First-principles data

We ran MS-B86bl on Be2Ta [P6/mmm] and found that its volume is 11.4 Å³ per atom.

We ran r²SCAN on GeSi3 [Pmmn] and found that its volume is 20.7 Å³ per atom.

We ran rigid-ion Morse (force field) on Ba2Sn3O8 [C2/m] and found that its volume is 16.4 Å³ per atom.

We ran GGA-PBEsol on AgAu3Te2Y4 [Imm2] and found that its volume is 25.7 Å³ per atom.

We ran MACE-MPA-0 (machine-learned potential) on Mg2GeO4 [I-42m] and found that its volume is 13.9 Å³ per atom. Experiment gives Mg2GeO4 (Fd-3m) a volume of 10.01 Å³/atom (diffraction).

When C5N4 [R3c] (under 2 GPa) is calculated with r2SCAN+D4, the volume is 12.5 Å³ per atom.

We ran HSE on Cu4PtTi [F-43m] and found that its volume is 12.8 Å³ per atom.

We ran r²SCAN on Br5SbSr4 [C2/m] and found that its volume is 38.7 Å³ per atom.

When Be3Hg5S6Se2 [P3m1] is calculated with PET-OMat-S (machine-learned potential), the volume is 22.7 Å³ per atom.

When InPdPtSc [Imm2] is calculated with r²SCAN, the volume is 17.4 Å³ per atom.

We ran HISS on CaMnF6 [R-3] (+1% biaxial strain in the (0001) plane) and found that its volume is 16.0 Å³ per atom.

We ran LDA on AlBa2Zn2 [Immm] and found that its volume is 27.2 Å³ per atom.

When CdPbBi2 [I-42d] is calculated with PET-OMAD-S (machine-learned potential), the volume is 39.0 Å³ per atom.

When Rb2NaLiSe2 [P-4m2] is calculated with GGA-PBEsol, the volume is 28.3 Å³ per atom.

We ran PBEsol+U on AlCGd3 [Pm-3m] (biaxially strained by -1.2% in the (001) plane) and found that its volume is 23.1 Å³ per atom.

We ran MS1 on MgS2Zn [I-42d] (+3% [110] uniaxial strain) and found that its volume is 21.5 Å³ per atom.